First-principles data

Compound  Symmetry  System  Theory  Remark  Result  observed
monoclinic Ga4ZnCdO8  C2/m  +0.5% isotropic strain within the (001) plane  PBE+D3(BJ)  -  electron band mass 0.18 m0  -
tetragonal BaTiO3  P4mm  -  GW (G0W0@PBE)  -  calculated energy gap 3.36 eV  band gap 3.1 eV (bulk)
tetragonal ordered Sn0.5Si0.5C  P-4m2  -  PET-OMat-S (machine-learned potential)  -  V/N 13.2 Å³ per atom  -
cubic TiZrBa2O6  Fm-3m  +1% isotropic strain within the (001) plane  HSE03  -  calculated lowest direct band-gap energy E_dir 3.590 eV  -
monoclinic Ni3Pd2  C2/m  ferromagnetic configuration  WC  -  density of electronic states g(E) within roughly 0.4 eV on either side of the Fermi level 1.449 states/eV per atom; spin polarisation of the electronic states near the Fermi level -66.74 %; maximum site-projected spin moment 0.781 μ_B  -
In2AlAsSb2  P3m1  +3% biaxial strain in the (0001) plane, other dimensions held  r2SCAN  without LO-TO splitting  maximum zone-center phonon frequency (no LO-TO splitting) 303 cm^-1  -
rhombohedral Al2Cu5Ni  R-3m  -  EAM (force field)  -  V/N 13.1 Å³ per atom  -
Sn3As4  Fd-3m  -  PBE  doubtful  density of electronic states g(E) within roughly 0.4 eV on either side of the Fermi level 0.520 states/eV per atom  -
tetragonal ZnCuMn6N2  P4/mmm  -  PBE  -  density of electronic states g(E) within roughly 0.2 eV on either side of the Fermi level 0.860 states/eV per atom; spin polarisation of the electronic states near the Fermi level -19.82 %; maximum site-projected spin moment 1.926 μ_B  -
cubic TiMgO3  Pm-3m  -  SevenNet-l3i5+D3(BJ) (machine-learned potential)  -  wavenumber of the lowest-lying optical phonon at the Brillouin zone centre (negative if imaginary) -281.7 cm^-1  -
trigonal ordered ReS0.5Se1.5  P3m1  -  LDA  -  density of electronic states g(E) within roughly 0.2 eV on either side of the Fermi level 0.665 states/eV per atom  -
orthorhombic MoTiSi2  Pmc2_1  +2.25% isotropic strain within the (100) plane  PBE  -  maximum first-shell Ti–neighbour separation r_max 2.691 angstrom; out-of-plane strain normal to (100) -3.097 %  -
hexagonal WO3  P6/mmm  -2% isotropic strain within the (10-10) plane  PBEsol  -  V/N 14.6 Å³ per atom  unstrained WO3 (P6/mmm): volume 14.99 Å³/atom (diffraction)
orthorhombic ordered Ta0.25Nb0.75N  Pmm2  uniaxial strain ∥ [010]: -3%  HSE06@PBE  -  calculated energy gap 0.86 eV  -
Be4I5Br3  P1  -1.5% biaxial strain in the (001) plane  PBE+D3(BJ)  doubtful  mh* (harmonic average over directions) 2.414 m0  -
rutile GeO2  -  -  PBE  -  calculated energy gap 1.60 eV  band gap 4.68 eV (rutile, 10 K, optical absorption)
trigonal ordered PtS1.5Se0.5  P3m1  -  PBE+D3(BJ)  -  crystal density 8.190 g/cm^3; average nearest-neighbor distance 2.416 angstrom; a 3.595 angstrom; c-axis lattice parameter 10.24 angstrom; avg. NN distance at the Pt site (6 neighbors) 2.422 angstrom  -
rhombohedral PdCo  R-3m  uniaxial ε_[0001] = -1.5%, ε⊥ = 0  PBEsol  -  density of electronic states g(E) within roughly 0.2 eV on either side of the Fermi level 1.067 states/eV per atom; mean magnitude of the group velocity on the Fermi surface 3.588 10⁵ m/s; spin polarisation of the electronic states near the Fermi level -73.85 %; maximum site-projected spin moment 1.896 μ_B; strain energy 3.821 meV atom⁻¹; uniaxial stress (+ tensile, − compressive) -6.259 GPa  unstrained PdCo (phase not stated): ordered moment 2 μB (for Co, neutron diffraction)
cubic ordered Al0.25In0.75N  P-43m  -  PBE  doubtful  mh* (harmonic average over directions) 0.960 m0  -
orthorhombic Al2GaP3  Cmc2_1  Cmc21 ordering, 56% unlike pairs  PBE  -  calculated lowest direct band-gap energy E_dir 1.738 eV  -
tetragonal Sn2Cs2Cl3Br3  P-4m2  uniaxial strain ∥ [100]: +2.4%  HSE06@PBE  -  calculated energy gap 1.39 eV  unstrained CsSnCl1.5Br1.5 (alloy, Pm-3m): band gap 2.26 eV (diffuse reflectance)
monoclinic Hg5PbS2Se4  Cm  with the lattice vectors of PbCd5S2Se4  PBEsol  -  average nearest-neighbor distance 2.602 angstrom; avg. NN distance at the Hg site (4 neighbors) 2.617 angstrom  -
monoclinic CuNaH2O2  C2  -  PBEsol  -  V/N 9.1 Å³ per atom  -
rhombohedral MgGePSb  R3m  -  vdW-DF-cx  doubtful  mean magnitude of the group velocity on the Fermi surface 3.312 10⁵ m/s  -
Pb2ZrTiO6  Pmm2  -1% biaxial strain in the (001) plane  PBEsol  doubtful  mh* (harmonic average over directions) 0.503 m0  -
rhombohedral AgHF2  R-3m  -  PBEsol  -  bulk modulus K 45 GPa  -
cubic InK3Cl6  Fm-3m  -  LAK  doubtful  mh* (harmonic average over directions) 2.158 m0  -
Pb2SeTe  R-3m  +2% biaxial strain in the (0001) plane, other dimensions held  GFN1-xTB (tight binding)  without LO-TO splitting  maximum zone-center phonon frequency (no LO-TO splitting) 160 cm^-1  -
rhombohedral SnHfZn2O6  R3  uniaxial strain ∥ [0001]: -0.5%  SevenNet-l3i5 (machine-learned potential)  -  strain energy 0.155 meV atom⁻¹; uniaxial stress (+ tensile, − compressive) -0.830 GPa  -
hexagonal GaNi4La  P-6m2  -  r2SCAN  -  V/N 14.7 Å³ per atom  -
tetragonal TiNbN2  P4/mmm  under biaxial strain of +2% in the (100) plane, other dimensions fixed  MS2  -  density of electronic states g(E) within roughly 0.2 eV on either side of the Fermi level 0.460 states/eV per atom; mean magnitude of the group velocity on the Fermi surface 7.815 10⁵ m/s  -
monoclinic CoSrBaO3  C2/c  -  PBE+U  -  magnetic moment 0.00 Bohr magnetons per atom  -